monoclinic ordered MgBe3Te1.5Se2.5 (Pm, monoclinic), start: r²SCAN
functional: G0W0 from r2SCAN
smallest direct energy gap from single-shot GW with r²SCAN orbitals and eigenvalues: 4.20 eV
difference between the direct and fundamental band gaps (G0W0 from r2SCAN): 0.00 eV

tetragonal Pb3Ru3O10 (I-4m2, tetragonal), neutral point defect V_O, O-rich limit
functional: r2SCAN
formation energy E_f: 0.05 eV

tetragonal Mg2Ir5AlB2 (P4/mbm, tetragonal), (110) slab
functional: r2SCAN
electron work function: 4.35 eV

Mn4FeGa (C2/m)
functional: r2SCAN
incompressibility: 99 GPa

GaHf2TaO8 (Imm2)
functional: r2SCAN
volume per atom: 11.7 Å³ per atom

tetragonal MnV4O8(AsO4)3 (P-4, tetragonal)
functional: r2SCAN+rVV10
incompressibility: 52 GPa

PdAlGe2Ir2Te3 (P21/c)
functional: HSE06
theoretical band gap E_g: 0.85 eV

LaBi3Ge5HBO17 (P1)
functional: r2SCANh
theoretical band gap E_g: 4.42 eV

monoclinic LiCu3Zr2O6 (C2/m, monoclinic)
functional: HSE06
theoretical direct band gap: 3.60 eV
theoretical fundamental gap including spin–orbit effects: 3.48 eV

Mg3Ta4O12F2 (P3), (10-10) surface
functional: r2SCAN
specific surface energy: 1.29 J/m^2

orthorhombic Dy3InSe6 (Pnnm, orthorhombic)
functional: HSE06
remark: 4f levels left out
theoretical band gap E_g: 1.38 eV

CdZn(NH2)F3 (Cmc21), (101) surface
functional: r2SCAN
specific surface energy: 0.36 J/m^2

trigonal Ba3In2WO9 (P-3m1, trigonal)
functional: r2SCAN
net magnetization: 0.00 μB/atom

orthorhombic Rb2ZnSnO4 (Pca2_1, orthorhombic), (201) slab
functional: r2SCAN
specific surface energy: 0.60 J/m^2

LiAlSnSiN4 (Pc)
functional: r2SCAN
incompressibility: 156 GPa

hexagonal CaTe (P6_3/mmc, hexagonal)
functional: HSE06
theoretical band gap E_g: 2.43 eV
experiment: CaTe (Fm-3m): optical gap = 4.1 eV

CaPd4Al (I4/mmm)
functional: r2SCAN
volume per atom: 16.2 Å³ per atom

rhombohedral Mg6Ti9N16 (R-3m, rhombohedral)
functional: r2SCAN
incompressibility: 207 GPa

orthorhombic BaYCuSe3 (Cmcm, orthorhombic)
functional: r2SCAN's harmonic phonons
ΔE_g(ZPR) at fixed lattice constants with r²SCAN phonons: -84 meV
electron–phonon band gap shift at 300 K from r2SCAN phonons, excluding thermal expansion: -137 meV

hexagonal ordered Ge0.125Si0.875C (P6_3mc, hexagonal)
functional: r2SCAN
ΔE_f: -0.21 eV atom⁻¹

RbSc3O5 (R32)
functional: r2SCAN
incompressibility: 119 GPa

monoclinic Cs2Ti6O13 (C2/m, monoclinic), nonmagnetic calculation
functional: HSE06
ΔE_f: -3.02 eV atom⁻¹

SrGe4O9 (P321)
functional: r2SCAN+U, at the ground state's structure
Ce(III) 5d level depth below E_C (est.): 0.17 eV

cubic CaPd2Sn (Fm-3m, cubic)
functional: r2SCAN
volume per atom: 19.0 Å³ per atom